Computed values

When yttrium sesquichloride (Y<sub>2</sub>Cl<sub>3</sub>) (space group C2/m) is calculated with PBE (remark: doubtful), the unit cell dimension a is 15.70 angstrom and the unit-cell parameter c is 10.31 angstrom. Measurements on it find a = 15.144, b = 3.825, c = 10.077 Å (powder, Guinier X-ray diffraction, on the paper's own axes).

When Zr<sub>2</sub>PbO<sub>3</sub> (space group P-6m2) (at 9 GPa) is calculated with PBEsol, the unit cell dimension a is 3.071 angstrom, the unit-cell parameter c is 9.681 angstrom, the mass per unit volume is 9.194 g cm⁻³, the mean nearest-neighbour (NN) spacing is 2.280 angstrom, the shortest Pb nearest-neighbour distance is 2.800 angstrom and the d<sub>max</sub> from Pb to its first coordination shell is 3.071 angstrom.

When CdPTe3 (space group C2/m) is calculated with PBE+D3(BJ), the unit cell dimension a is 6.967 angstrom, the b-axis lattice constant is 12.06 angstrom, the unit-cell parameter c is 7.434 angstrom, the mass per unit volume is 5.874 g cm⁻³, the mean nearest-neighbour (NN) spacing is 2.526 angstrom and the conventional-cell β is 107.8 degrees.

When KYAg<sub>8</sub> (space group C2/m) (-4.5% biaxial strain in the (001) plane) is calculated with PBE, the unit cell dimension a is 13.11 angstrom, the b-axis lattice constant is 4.320 angstrom, the unit-cell parameter c is 8.403 angstrom, the mass per unit volume is 7.236 g cm⁻³, the mean nearest-neighbour (NN) spacing is 2.826 angstrom and the shortest Y nearest-neighbour distance is 3.091 angstrom.

We ran PBE+D3(BJ) on ordered W<sub>0.25</sub>Mo<sub>0.75</sub>S<sub>2</sub> (space group Imm2) and found that its unit cell dimension a is 3.150 angstrom, its b-axis lattice constant is 24.16 angstrom, its unit-cell parameter c is 5.456 angstrom, its mass per unit volume is 5.823 g cm⁻³, its mean nearest-neighbour (NN) spacing is 2.400 angstrom and its shortest S nearest-neighbour distance is 2.399 angstrom.

When MgSc<sub>2</sub>FeSn<sub>3</sub> (space group Pnma) is calculated with PBE, the unit cell dimension a is 12.85 angstrom, the b-axis lattice constant is 4.461 angstrom and the unit-cell parameter c is 10.81 angstrom.

When cubic BaZrO3 (space group Pm-3m) is calculated with PBE, the unit cell dimension a is 4.228 angstrom, the mass per unit volume is 6.075 g cm⁻³, the mean nearest-neighbour (NN) spacing is 2.289 angstrom, the shortest O nearest-neighbour distance is 2.114 angstrom and the d<sub>max</sub> from O to its first coordination shell is 2.114 angstrom. Experimentally, it has a = 4.192 Å (cubic perovskite) and a density of 6.26 g/cm³ (cubic, theoretical density).

When FeTaS<sub>4</sub> (space group Cmmm) (-0.5% biaxial strain in the (001) plane) is calculated with PBE, the unit cell dimension a is 7.829 angstrom, the b-axis lattice constant is 8.123 angstrom, the unit-cell parameter c is 3.426 angstrom, the mass per unit volume is 5.564 g cm⁻³, the mean nearest-neighbour (NN) spacing is 2.307 angstrom and the shortest S nearest-neighbour distance is 2.240 angstrom.

When MoSn<sub>2</sub>S<sub>6</sub> (space group C2/m) is calculated with rev-vdW-DF2, the unit cell dimension a is 19.50 angstrom, the b-axis lattice constant is 3.520 angstrom, the unit-cell parameter c is 5.626 angstrom, the mass per unit volume is 4.523 g cm⁻³, the mean nearest-neighbour (NN) spacing is 2.487 angstrom and the conventional-cell β is 91.31 degrees.

When Zr<sub>3</sub>Ge<sub>2</sub>O<sub>10</sub> (space group I4/mmm) (at 1.5 GPa) is calculated with PBE, the unit cell dimension a is 3.548 angstrom, the unit-cell parameter c is 25.11 angstrom, the mass per unit volume is 6.084 g cm⁻³, the mean nearest-neighbour (NN) spacing is 2.158 angstrom and the avg. NN distance at the Ge site (8 neighbors) is 2.142 angstrom.

When cesium tetraiodomercurate (Cs<sub>2</sub>HgI<sub>4</sub>) (space group P2<sub>1</sub>) is calculated with PBEsol, the unit cell dimension a is 7.816 angstrom, the b-axis lattice constant is 8.347 angstrom, the unit-cell parameter c is 10.87 angstrom, the mass per unit volume is 4.861 g cm⁻³, the mean nearest-neighbour (NN) spacing is 3.086 angstrom and the conventional-cell β is 110.2 degrees.

When monoclinic tungsten trioxide (space group P2<sub>1</sub>/c) (+1% biaxial strain in the (001) plane) is calculated with PBEsol, the unit cell dimension a is 7.691 angstrom, the b-axis lattice constant is 7.574 angstrom, the unit-cell parameter c is 7.647 angstrom, the mass per unit volume is 6.913 g cm⁻³, the mean nearest-neighbour (NN) spacing is 1.811 angstrom and the shortest O nearest-neighbour distance is 1.804 angstrom. When WO3 (monoclinic, P21/c) is measured, a = 7.297, b = 7.528, c = 7.68 Å (powder, P21/n setting, XRD Rietveld refinement, on the paper's own axes). When unstrained WO3 (P21/c) is measured, the density is 7.16 g/cm³ (crystalline, approximate).

We ran PBE on SrCu<sub>2</sub>O<sub>2</sub> (space group I4<sub>1</sub>/amd) and found that its unit cell dimension a is 5.552 angstrom, its unit-cell parameter c is 9.862 angstrom, its mass per unit volume is 5.391 g cm⁻³ and its mean nearest-neighbour (NN) spacing is 1.979 angstrom. Experimentally, it has a = 5.48, c = 9.82 Å and a density of 5.51 g/cm³ (single crystal, direct density measurement).

When nickel monoaluminide (NiAl) (space group R-3m) is calculated with PBE, the unit cell dimension a is 2.731 angstrom, the unit-cell parameter c is 11.71 angstrom, the mass per unit volume is 5.643 g cm⁻³, the mean nearest-neighbour (NN) spacing is 2.509 angstrom, the shortest Al nearest-neighbour distance is 2.509 angstrom and the d<sub>max</sub> from Al to its first coordination shell is 2.731 angstrom. Experimentally, NiAl (Pm-3m) has a density of 5.9 g/cm³ (298 K).

When ordered W<sub>0.75</sub>Mo<sub>0.25</sub>S<sub>2</sub> (space group Imm2) is calculated with PBE+D3(BJ), the unit cell dimension a is 3.153 angstrom, the b-axis lattice constant is 24.25 angstrom, the unit-cell parameter c is 5.462 angstrom, the mass per unit volume is 7.187 g cm⁻³, the mean nearest-neighbour (NN) spacing is 2.405 angstrom and the shortest Mo nearest-neighbour distance is 2.402 angstrom.

We ran r2SCAN on Ti<sub>3</sub>Hf<sub>2</sub>C<sub>2</sub>N<sub>3</sub> (space group Imm2) (-1% biaxial strain in the (001) plane) and found that its unit cell dimension a is 3.089 angstrom, its b-axis lattice constant is 4.371 angstrom, its unit-cell parameter c is 15.63 angstrom, its mass per unit volume is 8.916 g cm⁻³, its mean nearest-neighbour (NN) spacing is 2.155 angstrom and its shortest Hf nearest-neighbour distance is 2.186 angstrom.

We ran r2SCAN on Ag<sub>2</sub>PdAl (space group P3m1) (at 2.5 GPa) and found that its unit cell dimension a is 2.895 angstrom, its unit-cell parameter c is 8.719 angstrom, its mass per unit volume is 9.161 g cm⁻³, its mean nearest-neighbour (NN) spacing is 2.652 angstrom and its avg. NN distance at the Pd site (12 neighbors) is 2.789 angstrom.

We ran PBEsol on Ni3CuAl4 (space group P4/mmm) (+1.5% uniaxial strain along [001]) and found that its unit cell dimension a is 4.042 angstrom, its unit-cell parameter c is 5.900 angstrom, its mass per unit volume is 5.989 g cm⁻³, its mean nearest-neighbour (NN) spacing is 2.492 angstrom, its shortest Cu nearest-neighbour distance is 2.521 angstrom and its d<sub>max</sub> from Cu to its first coordination shell is 2.521 angstrom.

When alpha-copper indium diselenide (-3% uniaxial strain along [001]) is calculated with PBE, the unit cell dimension a is 5.939 angstrom, the unit-cell parameter c is 11.46 angstrom, the mass per unit volume is 5.529 g cm⁻³, the mean nearest-neighbour (NN) spacing is 2.492 angstrom, the shortest Se nearest-neighbour distance is 2.439 angstrom and the d<sub>max</sub> from Se to its first coordination shell is 2.653 angstrom. As measured, unstrained CuInSe2 (chalcopyrite, I-42d) has a = 5.784, c = 11.614 Å (300 K, slightly In-rich, X-ray powder diffraction) and a density of 5.77 g/cm³.

We ran PBE on RuFeGa<sub>2</sub> (space group P4/mmm) (at 6 GPa) and found that its unit cell dimension a is 2.960 angstrom, its unit-cell parameter c is 5.840 angstrom, its mass per unit volume is 9.618 g cm⁻³ and its mean nearest-neighbour (NN) spacing is 2.539 angstrom.

We ran PBEsol on LaB<sub>12</sub>Si (space group P4/mmm) and found that its unit cell dimension a is 4.122 angstrom, its unit-cell parameter c is 8.253 angstrom, its mass per unit volume is 3.514 g cm⁻³ and its mean nearest-neighbour (NN) spacing is 1.845 angstrom.

When MoHf<sub>2</sub>C<sub>3</sub> (space group P6<sub>3</sub>mc) (+4.5% uniaxial strain along [11-20]) is calculated with PBEsol, the unit cell dimension a is 3.511 angstrom, the unit-cell parameter c is 15.43 angstrom, the mass per unit volume is 9.500 g cm⁻³, the mean nearest-neighbour (NN) spacing is 2.052 angstrom, the shortest Hf nearest-neighbour distance is 2.122 angstrom and the d<sub>max</sub> from Hf to its first coordination shell is 2.287 angstrom.

When GaAl5P6 (space group Cm) is calculated with PBEsol, the unit cell dimension a is 20.07 angstrom, the b-axis lattice constant is 3.868 angstrom, the unit-cell parameter c is 6.691 angstrom, the mass per unit volume is 2.647 g cm⁻³, the mean nearest-neighbour (NN) spacing is 2.366 angstrom and the conventional-cell β is 109.4 degrees.

We ran PBEsol on wurtzite magnesium oxide (+3% biaxial strain in the (11-20) plane) and found that its unit cell dimension a is 3.354 angstrom, its unit-cell parameter c is 5.166 angstrom, its mass per unit volume is 2.740 g cm⁻³, its mean nearest-neighbour (NN) spacing is 1.990 angstrom, its shortest O nearest-neighbour distance is 1.990 angstrom and its d<sub>max</sub> from O to its first coordination shell is 2.010 angstrom. Measurements on unstrained MgO (periclase, Fm-3m) find a density of 3.6 g/cm³ (specific gravity).